Calculated properties

## B20 AuBe, (001) face, 7.0 Å film
r2SCAN+D3(BJ)-ATM results
WF: 4.88 eV

## CoNiSi4 [P4/mmm], (101) face, 6.2 Å film
PBEsol results
WF: 5.06 eV

## CaMnFeP2 [I-4m2], (100) face, 5.7 Å film
PBEsol results
remark: doubtful
WF: 4.09 eV

## TaMo3Se8, neutral Se vacancy (site 2 of 4) in a sheet, 36-atom cell
PBEsol results
WF: 5.35 eV

## HfVN2 [P-6m2], (11-20) face, 8.8 Å film
r2SCAN results
WF: 3.93 eV

## VSe2 [P-3m1], freestanding sheet, 1 layer
r2SCAN results
WF: 5.00 eV
experimental value: VSe2 (P-3m1): work function = 5 eV (film, 1 layer, 300 K, synchrotron photoemission)

## bcc W, (111) face, 14.6 Å film
WC results
WF: 4.26 eV
experimental value: work function = 4.38 eV (single crystal, (111) face, from Richardson plot, thermionic emission)

## MgAl [Fd-3m], (001) surface, 6.4 Å film
PBEsol results
WF: 4.00 eV

## SnCuO2 [P4mm], freestanding sheet, 2 layers
PBE+D3 results
remark: doubtful
WF: 4.78 eV

## PtSeTe [P3m1], (11-20) face, 3.9 Å film
PBEsol results
WF: 4.37 eV

## Co2GaAs, (001) surface slab, about 9 Å thick (on the ordered crystal's own axes), with Ni for the outermost Co
PBE results
WF: 4.57 eV

## NbSSe [P3m1], freestanding sheet, 2 layers
LDA results
remark: doubtful
WF: 5.21 eV

## Pd2GeSi [P21], (100) surface, 4.9 Å film
PBE results
WF: 4.53 eV

## Ni3Al4 [C2/m], (001) surface, 13.5 Å film
PBEsol results
WF: 4.46 eV

## rock-salt MnO [Fm-3m], (001) face, 6.7 Å film
LDA results
remark: not the ground state
WF: 2.83 eV

## Pd3B [Pnma], (001) surface, 4.8 Å film
PBEsol results
WF: 5.01 eV